Crystal & Space group & Theory & Bulk elastic modulus [GPa] & measured \\
\hline
Zn3Si5N8 & P1 & r²SCAN & 172 & - \\
Ba2Bi2O7 & R-3m & r²SCAN+rVV10 & 113 & - \\
Ru2Al2Si & I4/mmm & r²SCAN & 212 & - \\
TlTa6Se8 & P-6 & r²SCAN & 90 & - \\
Li2SrRuSi & Cmcm & r²SCAN & 27 & - \\
LiVSiS3 & P-31m & r²SCAN+rVV10 & 59 & - \\
LiMg7Sn3VO16 & P2 & r²SCAN & 136 & - \\
AuZnAl & F-43m & r²SCAN & 107 & - \\
Pb2AcIClF5 & C2 & r²SCAN+rVV10 & 46 & - \\
B20 FeGe & P213 & r²SCAN & 106 & bulk modulus = 135 GPa (cubic B20, 230 K, high-pressure synchrotron powder diffraction) \\
Co13Zn2GeN3 & C2/m & r²SCAN & 216 & - \\
La2AlN3 & C2/c & r²SCAN & 134 & - \\
CsCuHfSe3 & P21/m & r²SCAN+rVV10 & 37 & - \\
Ag2Cu2TeO6 & C2/m & r²SCAN & 57 & - \\
KSr3Ir2Ta2O12 & Pn-3 & r²SCAN & 195 & - \\
K2Sc6S9 & P-31m & r²SCAN & 52 & - \\
AgBeGaTe3 & Cm & r²SCAN+rVV10 & 53 & - \\
HAsO3 & P1 & r²SCAN+D4 & 77 & - \\
SnV2Br6 & P2/m & r²SCAN & 16 & - \\
Zr2TiGeO8 & I-4 & r²SCAN & 221 & - \\
Nb2ReRuAu2 & Pmma & r²SCAN & 212 & - \\
Nb14S5 & Pnma & r²SCAN & 196 & - \\
Mn7Pt24Bi & Pm-3m & r²SCAN & 219 & - \\
Ta2GaN & P63/mmc & r²SCAN & 234 & - \\